Computed values

With PBEsol + SOC, we obtain for MgZrBi (P4/nmm) a ħω_p,a of 3.4 eV and an ω_p (E ∥ c) of 0.66 eV. With DFT-r2SCAN, we obtain for ZrTiSbP (P63mc) a ħω_p,a of 2.4 eV and an ω_p (E ∥ c) of 2.1 eV. With DFT-r2SCAN, we obtain for TiPt8 (I4/mmm, no. 139) a ħω_p,a of 5.8 eV and an ω_p (E ∥ c) of 6.2 eV. With PBEsol + SOC, we obtain for Sc3Sb2Te (Immm) a plasma energy ħω_p of 3.8 eV, a ⟨v_F²⟩^(1/2) of 0.60 ×10⁶ m/s, an electron–phonon coupling-weighted log-average phonon energy ħω_log of 17 meV, an Allen–Dynes root-mean-square phonon frequency ω_2 of 20 meV, a λ⟨(ħω)²⟩ of 85 meV² and a λ-weighted median phonon energy of 22 meV. With DFT-r2SCAN, we obtain for Ca3Pd (Pnma, no. 62) a ħω_p,a of 2.8 eV, a ħω_p,b of 2.4 eV and an ω_p (E ∥ c) of 2.9 eV. Calculations on Ba3Al2Si2 (Immm) with DFT-r2SCAN yield a ħω_p,a of 3.0 eV, a ħω_p,b of 2.0 eV and an ω_p (E ∥ c) of 0.62 eV. Calculations on scandium monotelluride (ScTe) (P63/mmc, no. 194) with DFT-r2SCAN yield a plasma energy ħω_p of 2.3 eV, a ⟨v_F²⟩^(1/2) of 0.27 ×10⁶ m/s, a density of states at the Fermi level for both spins of 0.68 per eV per atom, an electron–phonon coupling constant λ of 0.38, a transport EPC parameter of 0.44 and an energy below which phonons contribute 50% of the transport coupling constant λ_tr of 16 meV. With DFT-r2SCAN, we obtain for hexagonal rhodium monoboride a plasma energy ħω_p of 4.8 eV, a ⟨v_F²⟩^(1/2) of 0.84 ×10⁶ m/s, a density of states at the Fermi level for both spins of 0.13 per eV per atom, an electron–phonon coupling constant λ of 0.16, a transport EPC parameter of 0.17 and an energy below which phonons contribute 50% of the transport coupling constant λ_tr of 22 meV. With DFT-r2SCAN, we obtain for vanadium aluminium carbide (V2AlC) (R3m, no. 160) a ħω_p,a of 4.9 eV and an ω_p (E ∥ c) of 2.2 eV. With DFT-r2SCAN, we obtain for LaMg7Zn5 (Imm2, no. 44) a ħω_p,a of 5.8 eV, a ħω_p,b of 3.7 eV and an ω_p (E ∥ c) of 3.7 eV. Calculations on Fe3Ni20B6 (Fm-3m, no. 225) with DFT-PBEsol yield a majority-spin plasma energy of 2.5 eV, a majority-spin DOS at E_F of 0.22 per eV per atom, an EPC constant λ (majority spin) of 0.16, an electron–phonon transport coupling constant λ_tr for majority-spin carriers of 0.16, a spin-resolved plasma frequency (minority channel) of 1.6 eV and a N(E_F) for minority spin of 0.37 per eV per atom. With DFT-PBEsol, we obtain for L10 FeNi (P4/mmm) a majority-spin plasma energy of 5.1 eV, a majority-spin DOS at E_F of 0.23 per eV per atom, an EPC constant λ (majority spin) of 0.10, an electron–phonon transport coupling constant λ_tr for majority-spin carriers of 0.084, a spin-resolved plasma frequency (minority channel) of 3.9 eV and a N(E_F) for minority spin of 0.40 per eV per atom. Calculations on BaPt5 (P6/mmm) with PBEsol + SOC yield a plasma energy ħω_p of 3.7 eV, a ⟨v_F²⟩^(1/2) of 0.46 ×10⁶ m/s, an electron–phonon coupling-weighted log-average phonon energy ħω_log of 10 meV, an Allen–Dynes root-mean-square phonon frequency ω_2 of 12 meV, a λ⟨(ħω)²⟩ of 40 meV² and a λ-weighted median phonon energy of 10 meV. Calculations on Zr6RuTe2 (P-62m) with DFT-r2SCAN yield a plasma energy ħω_p of 3.5 eV, a ⟨v_F²⟩^(1/2) of 0.40 ×10⁶ m/s, a density of states at the Fermi level for both spins of 0.65 per eV per atom, an electron–phonon coupling constant λ of 0.61, a transport EPC parameter of 0.71 and an energy below which phonons contribute 50% of the transport coupling constant λ_tr of 13 meV. With DFT-r2SCAN, we obtain for CaNiCu2 (R-3m, no. 166) a plasma energy ħω_p of 4.0 eV, a ⟨v_F²⟩^(1/2) of 0.48 ×10⁶ m/s, a density of states at the Fermi level for both spins of 0.41 per eV per atom, an electron–phonon coupling constant λ of 0.21, a transport EPC parameter of 0.22 and an energy below which phonons contribute 50% of the transport coupling constant λ_tr of 15 meV. Calculations on TiNb5Ir2 (P-4m2, no. 115) with DFT-r2SCAN yield a plasma energy ħω_p of 4.2 eV, a ⟨v_F²⟩^(1/2) of 0.45 ×10⁶ m/s, a density of states at the Fermi level for both spins of 0.54 per eV per atom, an electron–phonon coupling constant λ of 0.36, a transport EPC parameter of 0.38 and an energy below which phonons contribute 50% of the transport coupling constant λ_tr of 20 meV. Experimentally, Pd2HfIn (Fm-3m) has an electron–phonon coupling constant of 0.58 (polycrystal, by McMillan's formula, inverted McMillan formula from Tc and the Debye temperature). Calculations on full-Heusler Pd2HfIn with DFT-r2SCAN yield a plasma energy ħω_p of 4.6 eV, a ⟨v_F²⟩^(1/2) of 0.51 ×10⁶ m/s, a density of states at the Fermi level for both spins of 0.55 per eV per atom, an electron–phonon coupling constant λ of 0.85, a transport EPC parameter of 1.04 and an energy below which phonons contribute 50% of the transport coupling constant λ_tr of 6.5 meV. Calculations on YbPdH3 (Pm-3m, no. 221) with DFT-r2SCAN yield a plasma energy ħω_p of 4.4 eV, a ⟨v_F²⟩^(1/2) of 0.58 ×10⁶ m/s, an electron–phonon coupling-weighted log-average phonon energy ħω_log of 56 meV, an Allen–Dynes root-mean-square phonon frequency ω_2 of 83 meV, a λ⟨(ħω)²⟩ of 1600 meV² and a λ-weighted median phonon energy of 82 meV. With DFT-r2SCAN, we obtain for Y3Pd4 (R-3, no. 148) a plasma energy ħω_p of 2.9 eV, a ⟨v_F²⟩^(1/2) of 0.43 ×10⁶ m/s, an electron–phonon coupling-weighted log-average phonon energy ħω_log of 9.0 meV, an Allen–Dynes root-mean-square phonon frequency ω_2 of 12 meV, a λ⟨(ħω)²⟩ of 32 meV² and a λ-weighted median phonon energy of 9.4 meV. Calculations on DyCdGa (P-62m, no. 189) with DFT-r2SCAN yield a plasma energy ħω_p of 1.7 eV, a ⟨v_F²⟩^(1/2) of 0.46 ×10⁶ m/s, an electron–phonon coupling-weighted log-average phonon energy ħω_log of 13 meV, an Allen–Dynes root-mean-square phonon frequency ω_2 of 15 meV, a λ⟨(ħω)²⟩ of 23 meV² and a λ-weighted median phonon energy of 14 meV. With PBEsol + SOC, we obtain for NiIr2 (Immm, no. 71) a ħω_p,a of 6.4 eV, a ħω_p,b of 5.5 eV and an ω_p (E ∥ c) of 5.2 eV. Calculations on YPt2Sn (P63/mmc, no. 194) with PBEsol + SOC yield a plasma energy ħω_p of 4.4 eV, a ⟨v_F²⟩^(1/2) of 0.55 ×10⁶ m/s, a density of states at the Fermi level for both spins of 0.48 per eV per atom, an electron–phonon coupling constant λ of 0.32, a transport EPC parameter of 0.34 and an energy below which phonons contribute 50% of the transport coupling constant λ_tr of 11 meV. Calculations on TaNb2Mo3 (P4/mmm, no. 123) with DFT-r2SCAN yield a plasma energy ħω_p of 7.9 eV, a ⟨v_F²⟩^(1/2) of 0.85 ×10⁶ m/s, an electron–phonon coupling-weighted log-average phonon energy ħω_log of 20 meV, an Allen–Dynes root-mean-square phonon frequency ω_2 of 22 meV, a λ⟨(ħω)²⟩ of 140 meV² and a λ-weighted median phonon energy of 23 meV. With PBEsol + SOC, we obtain for Pt2SnSi2 (P63/mmc) a plasma energy ħω_p of 5.5 eV, a ⟨v_F²⟩^(1/2) of 0.85 ×10⁶ m/s, a density of states at the Fermi level for both spins of 0.28 per eV per atom, an electron–phonon coupling constant λ of 0.36, a transport EPC parameter of 0.37 and an energy below which phonons contribute 50% of the transport coupling constant λ_tr of 10 meV.